Calculated properties

According to r²SCAN, spinel MgGa2O4 (Fd-3m) has a calculated band gap of 4.05 eV.

At the PBEsol+D3 level, LiF2 (#2) shows a calculated band gap of 2.61 eV.

At the MN15-L level, Nb2CuCS2 (P3m1) (at 5 GPa) shows a calculated band gap of 0.00 eV.

According to r²SCAN, Ni5GeGa (#123) has a calculated band gap of 0.00 eV.

According to HSE06, Ag2Cu (#194) has a calculated band gap of 0.00 eV.

According to HISS, Mg5Se2Te3 (#160) has a calculated band gap of 3.03 eV.

Measurements on unstrained Ag2CdSiS4 (Pmn21) find a band gap of 2.56 eV (powder, diffuse reflectance). At the PBEsol+D3 level, wurtz-stannite Ag2CdSiS4 (+1.6% biaxial strain in the (010) plane, other dimensions held) shows a calculated band gap of 1.18 eV.

At the HSE06 level, MgCuZn (Pm) shows a calculated band gap of 0.00 eV.

At the HSE06 level, Nb2Pt3 (#71) shows a calculated band gap of 0.00 eV.

In experiments on unstrained TeO3 (VF3-type rhombohedral (phase I, beta-TeO3), R-3c), the band gap is 3.25 eV (powder). According to DD-PBE0, TeO3 (R-3c) (-1.6% uniaxial strain along [0001]) has a calculated band gap of 3.32 eV.

According to WC, Y2ZrAl6 (#191) has a calculated band gap of 0.00 eV.

According to HSEsol+SOC, Sr2Ru4Ge2AsP (#38) has a calculated band gap of 0.00 eV.